Simulation summary

## beta-NaFeO2-type ZnGeN2, -1% uniaxial strain along [100]
r2SCAN results
lattice constant a: 5.392 Å
cell length b: 6.448 Å
unit-cell parameter c: 5.195 Å
crystal density: 6.105 g/cc
average nearest-neighbor distance ⟨dNN⟩: 1.896 Å
distance from zinc to the closest atom in its first coordination shell: 2.025 Å
measured: ZnGeN2 (Pna21): a = 5.467, b = 6.446, c = 5.191 Å (powder XRD, on the paper's own axes)

## HfTiMoPd (space group F-43m)
AM05 results
formation energy: -0.4 eV atom⁻¹

## rhombohedral CaHfN2 (space group R-3m)
LAK results
D(E) averaged from about 0.2 eV below to about 0.2 eV above EF: 0.491 states/eV per atom
average electron speed at the Fermi level: 3.084 10⁵ m/s

## Y2Ag2Te3Se (space group Cm)
WC results
remark: doubtful: it includes the strain energy of another functional's geometry
excess enthalpy over a mechanical mixture of P-421m YAgSe2 and P-421m YAgTe2: 4.538 meV atom⁻¹

## rhombohedral Ga4AlN2Sb3 (space group R3m)
r2SCAN results
D(E) averaged from about 0.2 eV below to about 0.2 eV above EF: 0.199 states/eV per atom

## rhombohedral Hf2V3Co (space group R-3m)
r2SCAN results
ρab (phonon-limited, 300 K): 37.93 μΩ·cm
phonon contribution to the c-axis resistivity at room temperature: 28.29 μΩ·cm
λ: 0.227
mean free path le of conduction electrons at room temperature: 7.987 nm

## MgY3O (space group Pm-3m)
PBEsol results
shear sound speed (polycrystalline): 3.289 km/s
Debye temperature from elastic wave velocities: 387.6 K

## tetragonal Ga2S3 (space group I41md)
r2SCAN results
static dielectric constant κ: 7
measured: Ga2S3 (γ, F-43m): static permittivity = 7.5 (298 K, infrared reflectivity)

## trigonal CdMg3SeTe3 (space group P3m1)
AK13 results
hole effective mass (harmonic mean over directions): 0.561 m0

## monoclinic Cd2MgBeS2Se2 (space group Pm)
r2SCAN results
crystal density: 4.278 g/cc
average nearest-neighbor distance ⟨dNN⟩: 2.334 Å
lattice constant a: 6.634 Å
cell length b: 4.026 Å
unit-cell parameter c: 6.980 Å
lattice angle β of the conventional cell: 90.53 degrees

## orthorhombic TaNbRu (space group Fmmm)
r²SCAN+rVV10 results
D(E) averaged from about 0.2 eV below to about 0.2 eV above EF: 0.929 states/eV per atom

## Pt2Zn2Ge (space group P-3m1)
SevenNet-0 (machine-learned potential) results
C44: 32.27 GPa
Voigt-Reuss-Hill Poisson ratio ν_VRH: 0.418
polycrystalline longitudinal sound velocity: 3.774 km/s
shear sound speed (polycrystalline): 1.416 km/s
Debye temperature from elastic wave velocities: 186.0 K